WZrS4 (space group P-6m2); LDA (remark: without LO-TO splitting); highest-frequency Γ mode without LO–TO splitting 418 cm^-1
beta-Sn, -2% biaxial strain in the (001) plane; GGA-PBEsol (remark: without LO-TO splitting); highest-frequency Γ mode without LO–TO splitting 147 cm^-1; vs observed: Sn (β-Sn, I41/amd): highest zone-centre phonon = 126.6 cm⁻¹ (Γ5 mode, zero-pressure value of fit to pressure data, Raman spectroscopy)
D03-ordered Fe3Al, at 10 GPa; GGA-PBEsol (remark: without LO-TO splitting); highest-frequency Γ mode without LO–TO splitting 397 cm^-1
YPbPI2 (space group P-6m2); PBE+D3(BJ) (remark: without LO-TO splitting); highest-frequency Γ mode without LO–TO splitting 346 cm^-1
Sn2GeSiO8 (space group C2/m); SevenNet-l3i5 (machine-learned potential) (remark: without LO-TO splitting); highest-frequency Γ mode without LO–TO splitting 773 cm^-1
1T-HfSe2 (space group P-3m1); PBE+D3(BJ) (remark: without LO-TO splitting); highest-frequency Γ mode without LO–TO splitting 219 cm^-1
GaAlAsSb (space group R3m), +2.4% biaxial strain in the (0001) plane, other dimensions held; GGA-PBEsol (remark: without LO-TO splitting); highest-frequency Γ mode without LO–TO splitting 337 cm^-1
TaC (space group F-43m); GGA-PBEsol (remark: without LO-TO splitting); highest-frequency Γ mode without LO–TO splitting 654 cm^-1
tetragonal BaTiO3 (space group P4mm), +0.75% biaxial strain in the (001) plane; rigid-ion Morse (force field) (remark: doubtful; without LO-TO splitting); highest-frequency Γ mode without LO–TO splitting 643 cm^-1; vs observed: unstrained BaTiO3 (tetragonal perovskite, P4mm): highest zone-centre phonon = 520 cm⁻¹ (powder, 300 K, Raman spectroscopy)
LuYO3 (space group P3m1), on the lattice of LaYO3; LDA (remark: without LO-TO splitting); highest-frequency Γ mode without LO–TO splitting 480 cm^-1
TaSiC2 (space group P63mc); SevenNet-0 (machine-learned potential) (remark: without LO-TO splitting); highest-frequency Γ mode without LO–TO splitting 792 cm^-1
Ge7Sn (space group P3m1); LDA (remark: without LO-TO splitting); highest-frequency Γ mode without LO–TO splitting 285 cm^-1; vs observed: Ge0.875Sn0.125 (alloy, diamond cubic, biaxially strained, Fd-3m): highest zone-centre phonon = 291.1 cm⁻¹ (film, 300 K, Raman spectroscopy)
cubic Laves phase YAl2; GGA-PBEsol (remark: without LO-TO splitting); highest-frequency Γ mode without LO–TO splitting 394 cm^-1
LaSc (space group P4/mmm), +1% biaxial strain in the (001) plane; PET-OMat-S (machine-learned potential) (remark: without LO-TO splitting); highest-frequency Γ mode without LO–TO splitting 155 cm^-1
MgZnSn2O6 (space group R3); r²SCAN (remark: without LO-TO splitting); highest-frequency Γ mode without LO–TO splitting 636 cm^-1
YHfFe4 (space group F-43m); PET-OMat-S (machine-learned potential) (remark: without LO-TO splitting); highest-frequency Γ mode without LO–TO splitting 299 cm^-1
Al2SeS, free-standing 2D crystal, +1% biaxial strain in its plane; GGA-PBE (remark: without LO-TO splitting); highest-frequency Γ mode without LO–TO splitting 460 cm^-1
KCdSb (space group P4/nmm), -3% biaxial strain in the (001) plane, other dimensions held; LDA (remark: without LO-TO splitting); highest-frequency Γ mode without LO–TO splitting 166 cm^-1
Mg5ZnO6 (space group Cmmm); GGA-PBEsol (remark: without LO-TO splitting); highest-frequency Γ mode without LO–TO splitting 562 cm^-1
HfNb3O8 (space group Immm); MACE-MPA-0 (machine-learned potential) (remark: without LO-TO splitting); highest-frequency Γ mode without LO–TO splitting 567 cm^-1
Cs2NaLaCl6 (space group P4/mmm); GGA-PBEsol (remark: without LO-TO splitting); highest-frequency Γ mode without LO–TO splitting 282 cm^-1
galena (PbS) (space group Fm-3m), +1.5% biaxial strain in the (001) plane, other dimensions held; optB86b-vdW (remark: without LO-TO splitting); highest-frequency Γ mode without LO–TO splitting 68 cm^-1; vs observed: unstrained PbS (Fm-3m): highest zone-centre phonon = 65.04 cm⁻¹ (300 K, zone-centre TO phonon)
GaBN2 (space group R3m), at 10 GPa; GGA-PBEsol (remark: without LO-TO splitting); highest-frequency Γ mode without LO–TO splitting 1106 cm^-1
Sn2GeSeTe2 (space group P-3m1); optB88-vdW (remark: without LO-TO splitting); highest-frequency Γ mode without LO–TO splitting 148 cm^-1